Simulation summary

tetradymite-type Bi2TeSe2, (0001) face, terminated by Se over Bi
functional: r²SCAN+rVV10
cleavage energy: 19.3 meV/Å²
isotropic surface stress f (tensile positive): 0.2 N/m

In2S3 in R-3c, In hopping between interstitial positions, ion charge: 3, path: the easiest
functional: HSE06 on a learned potential's paths
diffusion barrier: 1.14 eV

LaRu2Ge2 in I4/mmm, neutral Ge vacancy, Ge-rich
functional: DFT-r2SCAN
energy of formation with atoms fixed at their unrelaxed positions: 4.63 eV
change in net magnetic moment: 0.0 μ_B

monoclinic ZrO2, Cl atom occupying an O lattice site (Cl_O), at (0.43, 0.17, 0.66), Wyckoff 4e, for the growth condition that minimizes the defect's E_f
functional: r²SCAN with HSE06 band edges
formation energy at the VBM for charge state +1: -1.97 eV
formation energy at the VBM for charge state 0: 2.82 eV
formation energy at the VBM for charge state -1: 8.03 eV

SrSi2B2O8 in Pnma, (101) surface, ending in half a plane of O over Sr
functional: DFT-r2SCAN
outward relaxation of surface O atoms relative to the slab center: 0.01 Å

NpAsS in P21/m, (0 1 0) face, terminated by NpAsS over NpAsS
functional: DFT-r2SCAN
workfunction: 3.90 eV

KAgF4 in I4/mcm, (001) surface, ending in half a plane of Ag over 2 F, from the bulk band edges
functional: DFT-HSE06
conduction band minimum below the vacuum level: 6.86 eV

bixbyite In2O3 in Ia-3, Hf on In's site next to Si on In's site
functional: DFT-HSE06
complex binding energy for Hf_In[+1] + Si_In[+1] -> (Hf_In-Si_In)[+2] (energy released on pairing): -0.07 eV

stannite-type CuZn2GaSe4, Ga vacancy (V_Ga)
functional: r²SCAN with HSE06 band edges
remark: further charges may be stable
unpaired-spin count for q = +2: 1
unpaired-spin count for q = 0: 1
unpaired-spin count for q = -1: 0.00
unpaired-spin count for q = -2: 1
unpaired-spin count for q = -3: 0.00

Ba2HfO4 in I4/mmm, Ba vacancy (V_Ba)
functional: r²SCAN with HSE06 band edges
300 K emission peak width (FWHM) for capture of a CBM electron by the -1 charge state: 0.66 eV

GaAs, Pt hopping between interstitial positions, zinc-blende, q=0
functional: RPA+ on HSE06's orbitals
ΔEm for three-dimensional migration: 0.55 eV

β-AgAlO2, Mn atom occupying an Al lattice site (Mn_Al)
functional: r²SCAN with HSE06 band edges
remark: further charges may be stable
E_ZPL (hole capture, initial charge 0): 1.54 eV
lattice relaxation energy for hole capture by the 0 charge state: 0.70 eV
mean energy of the phonons coupled to hole capture by a centre of charge 0: 57 meV
lower bound on the electron–phonon coupling strength (Huang–Rhys S) for hole capture at defect charge 0: 12.3
classical barrier height Eb for nonradiative h⁺ capture at q = 0: 0.26 eV
peak photon energy emitted if hole capture by the 0 charge state is radiative: 0.85 eV

YCuSi in P63/mmc, (0001) face, terminated by a half layer of Y over CuSi
functional: DFT-r2SCAN
workfunction: 2.05 eV

2H-WS2 in P63/mmc, Ge atom occupying a W lattice site (Ge_W)
functional: r²SCAN+rVV10 with HSE06 band edges
unpaired-spin count for q = -1: 1
unpaired-spin count for q = -2: 0.00

La2Cu2O2TeS in P4mm, Mg on Cu's site, in the growth that favours it most
functional: r²SCAN with HSE06 band edges
remark: further charges may be stable
formation energy with the Fermi level at midgap: 1.99 eV

MgB9N in R-3m, Si on N's site
functional: r²SCAN with HSE06 band edges
remark: further charges may be stable
unpaired-spin count for q = +1: 0.00
unpaired-spin count for q = 0: 1
unpaired-spin count for q = -1: 0.00

Ba4Ge3S9Cl2 in P63, (10-10) face, terminated by S (out of BaS) over a half layer of Cl, Ba (out of BaS) and S, from the bulk band edges
functional: r²SCAN+rVV10
IP: 6.86 eV

orthorhombic Y2TiO5 in Pnma, Y vacancy (V_Y), 4c lattice site at (0.14, 0.25, 0.56) in reduced coordinates
functional: r²SCAN with HSE06 band edges
0–0 transition energy for electron capture starting from charge state -2: 3.21 eV
E_rel (e⁻ capture at q = -2): 1.17 eV
average phonon energy for electron capture in charge state -2: 45 meV
Huang–Rhys factor S (lower bound, electron capture, q = -2): 26.0
classical barrier for nonradiative electron capture in the -2 charge state: 0.88 eV
photoluminescence peak energy for radiative recombination of a conduction-band electron with the defect in charge state -2: 2.03 eV

ordered ZnSe0.25S0.75 in P-43m, Se vacancy (V_Se)
functional: r²SCAN with HSE06 band edges
unpaired-spin count for q = +2: 0.00
unpaired-spin count for q = 0: 0.00
unpaired-spin count for q = -1: 1
unpaired-spin count for q = -2: 0.00

Ba9La2S12 in C2/m, (1 1 0) face, terminated by S over Ba, S, Ba, S and Ba, from the bulk band edges
functional: r²SCAN+rVV10
conduction band minimum below the vacuum level: 2.29 eV

PtP2O6 in Pmna, Cl on O's site, site 8i at 0.11 0.26 0.83
functional: DD-RSH-CAM
trap level Et − Ev (+1/0): 4.05 eV
trap depth Ec − Et (+1/0): 3.11 eV
trap level Et − Ev (0/-1): 4.14 eV
trap depth Ec − Et (0/-1): 3.02 eV

Pt6Si5 in P21/m, Pt_Si + Si_Pt antisite pair, charge: 0
functional: DFT-r2SCAN
energy cost of swapping two nearby atoms: 2.00 eV

SnI2 in C2/m, (1 0 0) face, terminated by I over Sn, from the bulk band edges
functional: r²SCAN+rVV10
IP: 5.92 eV
experimental value: SnI2 (C2/m): ionisation energy = 5.64 eV (film, UPS)

SrGa2Si2O8 in P21/c, O vacancy (V_O), reduced coordinates (0.01, 0.07, 0.31), position 4e
functional: DD-RSH-CAM
remark: further charges may be stable
trap level Et − Ev (+2/0): 4.63 eV
trap depth Ec − Et (+2/0): 3.97 eV